Calculated properties

| Crystal | Space group | System | Method | Remark | Result | measured |
|---|---|---|---|---|---|---|
| TiMnPt2 | P4/mmm | double counting: fixed, bands: r2scan, kelvin: 600 | r²SCAN+DMFT at 600 K with a fixed double counting, paramagnetic | - | DMFT bandgap Eg in the PM phase 0.0 eV; largest screened local moment along one axis from paramagnetic DMFT 3.80 μ_B; maximum root-mean-square z component of the instantaneous local moment in DMFT 3.92 μ_B | - |
| ScBC | No. 63 | - | DFT-r2SCAN | - | K0 155 GPa | - |
| hR24-WB3 | R-3m | - | DFT-r2SCAN | - | shear strain at maximum shear stress 18 %; ideal shear strength on the (001) plane along the a axis 37.8 GPa | - |
| Hf3ZnO | Pm-3m | - | DFT-r2SCAN | - | mean atomic volume 16.6 Å^3/atom | - |
| CoGa2 | P4/mmm | - | r²SCAN+rVV10 | - | mean atomic volume 14.5 Å^3/atom | - |
| LuCoGa5 | P4/mmm | - | DFT-r2SCAN | - | formation energy from the elements -0.43 eV per atom | - |
| Li₂InAlTe₄ | No. 82 | - | AFQMC on cohesion (with the RPA's size correction) | - | AFQMC cohesive energy 3.19 eV per atom; correlation fraction of the cohesive energy (E_coh^corr/E_coh) 37.9 % | - |
| KSrPS₄ | No. 62 | - | r²SCAN+rVV10 | - | computed energy band gap 2.99 eV | band gap 3.84 eV (orthorhombic, TlEuPS4 type, powder, 300 K, UV-vis diffuse reflectance) |
| Fe₅CoAl₆ | No. 65 | no spin | DFT-r2SCAN | - | calculated density 6.04 g/cm3; cohesive energy Ec 4.29 eV per atom; D(EF) 1.248 per eV per atom | - |
| FeNiSb₄ | No. 10 | - | DFT-r2SCAN | - | formation energy from the elements -0.06 eV per atom | - |
| rutile lead dioxide | - | - | DFT-r2SCAN | - | calculated density 9.39 g/cm3; formation energy with respect to competing phases -45 meV/atom; cohesive energy Ec 3.80 eV per atom; D(EF) 0.04 per eV per atom | density 9375 kg/m³, or 9.375 g/cm³ (tetragonal, 293 K), cohesive energy 3.34 eV per atom (heats of formation) |
| La₂Rh₆B | No. 225 | - | DFT-r2SCAN | - | K0 164 GPa | - |
| Ho₃Cu₄Ge₄ | No. 71 | - | DFT-r2SCAN | 4f moments left out | net magnetization 0.00 μB per atom | - |
| Sc₃Fe₈Al | No. 160 | - | DFT-r2SCAN | - | modulus of rigidity (G) 69 GPa; elastic modulus 173 GPa | - |
| Cd₅OS₄ | No. 4 | - | r²SCAN+rVV10 | - | formation energy from the elements -0.86 eV per atom | - |
| Zr5CuBi3 | P63/mcm | (10-10) surface | DFT-r2SCAN | - | work function 4.01 eV | - |